{"compound": "monoclinic Sn3SiGe2O12", "space_group": "P2, No. 3", "method": "DFT-r2SCAN", "mass per unit volume [g/cm3]": 4.149, "avg. NN distance r_NN [Å]": 1.760, "unit-cell parameter a [Å]": 5.110, "lattice parameter b [Å]": 5.730, "c [Å]": 9.878, "β (conventional cell) [deg]": 93.23}
{"compound": "CsCl-type LaZn", "space_group": "Pm-3m, No. 221", "method": "PET-MAD-S 1.6 (machine-learned potential)", "V/N [Å^3/atom]": 26.2, "experimental value": "volume 26.37 Å³/atom (diffraction)"}
{"compound": "orthorhombic GeC", "space_group": "Imm2, No. 44", "method": "vdW-DF-cx", "remark": "doubtful", "DOS within ~0.2 eV of E_F [states/eV per atom]": 0.318}
{"compound": "trigonal InGa4AlSb6", "space_group": "P3m1, No. 156", "system": "neutral vacancy on the Sb sublattice (VSb) (site 1 of 6), 36-atom supercell", "method": "PW91", "remark": "doubtful", "net spin magnetisation per cell [μB]": 0.079, "largest local magnetic moment (spin contribution) [μB]": 0.005}
{"compound": "trigonal AlCu2GaO4", "space_group": "P-3m1, No. 164", "system": "Hg-for-Ga substitution (HgGa), 1/4 substitution", "method": "DFT-r2SCAN", "net spin magnetisation per cell [μB]": 1, "largest local magnetic moment (spin contribution) [μB]": 0.106}
{"compound": "GeSiO4", "space_group": "Cmmm", "system": "neutral Si vacancy, 24-atom cell", "method": "DFT-PBE", "remark": "doubtful: the moment doesn't fit the electron count, so bands are partly filled on this k-mesh", "net spin magnetisation per cell [μB]": 3.658, "largest local magnetic moment (spin contribution) [μB]": 0.304}
{"compound": "tetragonal ZnInGaTe4", "space_group": "I-4, No. 82", "method": "r2SCAN+D3(BJ)", "remark": "doubtful: it includes the strain energy of another functional's geometry", "formation energy [eV atom⁻¹]": -0.45}
{"compound": "alpha-CsHF2", "method": "DFT-PBEsol", "unit-cell parameter a [Å]": 6.103, "c [Å]": 7.693, "mass per unit volume [g/cm3]": 3.985, "avg. NN distance r_NN [Å]": 1.627, "average nearest-neighbor distance around Cs (CN = 8) [Å]": 3.062, "experimental value": "a = 6.14, c = 7.84 Å (α, 313 K), density 3.86 g/cm³ (tetragonal, 298 K)"}
{"compound": "Ga3AlN3P", "space_group": "Cm", "method": "DFT-r2SCAN", "unit-cell parameter a [Å]": 12.34, "lattice parameter b [Å]": 3.333, "c [Å]": 5.764, "β (conventional cell) [deg]": 117.7}
{"compound": "cubic Ti (110) surface", "space_group": "Fm-3m, No. 225", "system": "5.7 Å thick film", "method": "DFT-PBEsol", "DOS within ~0.2 eV of E_F [states/eV per atom]": 1.833}
{"compound": "tetragonal HfTi2N3", "space_group": "I4/mmm, No. 139", "system": "neutral vacancy on the N sublattice (VN) (next to 1 Hf and 5 Ti), 30-atom supercell", "method": "DFT-PBEsol", "DOS within ~0.4 eV of E_F [states/eV per atom]": 0.411}
{"compound": "rhombohedral Lu2S3 (0001) surface", "space_group": "R-3c, No. 167", "system": "12.0 Å thick film", "method": "r2SCAN+rVV10", "electron affinity χ [eV]": 4.86}